Calculated properties

Q: What does LC-ωPBE-D3(BJ)/SMD//B3LYP-D4 give for cleavage of the Si–C bond in Si(OH)$_3$-CH$_3$, a molecular model of low-k organosilicate glass, by the NH$_2$O⁻ ion in water (explicit solvation by 3 further H2O, 1 mol dm⁻³ etchant, by an associative mechanism) (remark: this method missed its lab check; the change with temperature is unreliable; B3LYP-D4 and ωB97M-V disagree, so the saddle may be misplaced)?
A: The log10 of the Eyring rate per bond in s⁻¹ (80 °C, 1 mol/L of etchant) is -8.8.

Task: estimate the PBEsol on rescaled r2SCAN geometries result for cubic PtAl$_2$ (Fm-3m).
Answer: energy of formation -0.87 eV/atom
When it is measured, the formation enthalpy is -252 kJ/mol (quoted from the de Boer and Pretorius compilations).

Task: estimate the rev-vdW-DF2 result for an ordered monolayer of the phosphonic acid C7H9O3P (R-PO(OH)2 → RPO3H* + H*, R = benzyl, H* on a surface anion) on pristine Cu$_2$O(111) (molecules packed at 3.23 per nm², 1 to a cell) (remark: this kind of calculation missed its lab check; a non-stoichiometric surface may be more stable; includes a rearrangement of the surface).
Answer: monolayer thickness (from the uncoated surface's top atom to the molecules', not counting H) 6.5 Å

Task: estimate the DFT-r2SCAN result for Au on Al's site in wurtzite AlN (P63mc) (charge -2) (remark: rough, as an atom is too loosely held to be harmonic).
Answer: stretching force constant between Au and N (the nearest N) 4.5 eV/Å² and stretching force constant between Au and N (the 2nd to 4th nearest N) 4.1 eV/Å²

Task: estimate the DFT (LDA) result for ZrO$_2$ in the tetragonal P42/nmc structure with Ga replacing 3.12% of the cations and F replacing 1.56% of the anions (zero external stress, random alloy modelled by one Zr$_{31}$GaO$_{63}$F SQS) (remark: not checked against measurements).
Answer: computed band gap (counting any defect levels) 4.02 eV

Task: estimate the r2SCAN + SOC result for β′-AgZn (remark: not checked against measurements).
Answer: electron-phonon coupling constant λ 0.404, transport electron-phonon coupling constant λ_tr 0.438 and logarithmic average phonon energy ω_log 9.02 meV

Task: estimate the harmonic transition-state theory on rev-vdW-DF2 result for the reaction Ti(CH3CH(CH3)O)3(NH)* → Ti(CH3CH(CH3)O)2(NH)* + CH3CH(CH3)O* on N/Ti-terminated TiN(100) (remark: this method missed its lab check on barriers).
Answer: log10 of the forward rate constant in s⁻¹ (200 °C) -1.2, log10 of the forward rate constant in s⁻¹ (300 °C) 1.2, log10 of the forward rate constant in s⁻¹ (400 °C) 3.0 and log10 of the backward rate constant in s⁻¹ (300 °C, per site at unit coverages) 7.5

Q: What does DFT-r2SCAN give for an O atom (bonded to 1 In, 1 Ga and 2 Zn; 2.99 Å from the defect) at interstitial H (charge -1; as H on metal; nearest metals Ga at 1.6 Å, Zn at 2.0 Å, Ga at 2.6 Å, Zn at 3.1 Å and In at 3.2 Å) in low-density a-InGaZnO$_4$ (ρ = 5.53 g/cm³) (remark: not checked against measurements; a learned potential made the glass; usually not the lowest form at this charge; without the cell's charged background, about 0.2 eV higher per unit of positive charge; with the core hole its sign may differ)?
A: The initial-state O 1s binding-energy shift (relative to its element's mean in the defect-free film) is 0.28 eV and the initial-state O 1s binding-energy shift (relative to the same atom without the defect) is 0.03 eV.